| Compound | Symmetry | Case | Method | Remark | Result | observed |
|---|---|---|---|---|---|---|
| Ho₂NiMnO₆ double perovskite | - | - | Boltzmann equation in r2SCAN+U | - | relative contribution of phonon coherences to the lattice thermal conductivity at 300 K (BTE, r2SCAN+U) 5.12 %; mean phonon Γ/ω at 300 K (r2SCAN+U BTE) 1.67 % | - |
| CdNpO4 | C2/m | - | r2SCAN | the magnetic order is undecided | net magnetic moment μ 0.2 μ_B/atom | - |
| SrNb₈O₁₄ | Pbam | - | AMSET without the carriers' screening of phonons (r2SCAN's bands fitted to HSE06's, with spin-orbit coupling) | - | relative contribution of polar optical phonons to hole scattering in the pure crystal at 600 K 96 %; p-type power factor anisotropy at 600 K (AMSET, best-axis peak over worst-axis value at the same doping) 2.7; maximum p-type power factor along the best axis at 600 K from AMSET 3.8 μW/(cm K²); p-type conductivity at p = 10¹⁹ cm⁻³ and 600 K (AMSET) 1 S/cm; μ_p from AMSET at 600 K and 10¹⁹ holes/cm³ 1 cm²/Vs | - |
| ordered Ta₁.₅Nb₀.₅Se | P4mm | - | r2SCAN+rVV10 | - | cell volume per atom 19 Å³ per atom | - |
| Sb₃Te₂ | P3̄m1 | - | r2SCAN+rVV10 | - | heat of formation -0.1 eV per atom | - |
| Sr₃Ta₂O₈ (100) | I4₁/a | - | r2SCAN | - | surface energy γ 0.9 J/m2 | - |
| ordered Mg₀.₁₂₅Cd₀.₈₇₅Te | F4̄3m | - | a fit to the RPA's screening (on r2SCAN's bands) | - | reciprocal screening length 1.12 Å⁻¹ | - |
| NaCl-type ScS | - | spin-orbit: if heavy | r2SCAN | - | logarithmic average phonon frequency ω_log in r2SCAN, including any spin-orbit correction 16.2 meV; London magnetic penetration depth of the defect-free crystal (r2SCAN plus any SOC correction) 40 nm; coherence length ξ of the defect-free superconductor from r2SCAN, with any correction for spin-orbit interaction 66 nm; relative spread of the superconducting gap over the Fermi surface (r2SCAN, with any SOC correction) 54 %; electron–phonon coupling constant times mean square phonon energy (r2SCAN, including any spin–orbit correction) 324 meV²; μ₀H_c(0 K) 94 mT | - |
| FeIrBr6 | P-31c | - | Boltzmann equation in r2SCAN+U+rVV10 | without scattering by spins | minimum over directions of the lattice thermal conductivity κ_l at 300 K from Boltzmann transport using r2SCAN with a Hubbard U correction 0.78 W/m·K; phonon thermal conductivity anisotropy factor at 300 K (most over least conductive direction, vdW-corrected r2SCAN+U) 4.67; average lattice thermal conductivity at 300 K from the Boltzmann transport equation with r2SCAN+U 2.68 W/m·K | - |
| Y₂AlGe₃ | Pnma | - | PBEsol | - | incompressibility 80 GPa | - |
| TaTe2 | P63mc | - | vdW-DF3-opt2 | - | cell volume per atom 26 Å³ per atom | TaTe2 (C2/m): volume = 26.32 Å³/atom (diffraction) |
| Mg4Ni | I4/m | - | r2SCAN+rVV10 | - | net magnetic moment μ 0.0 μ_B/atom | - |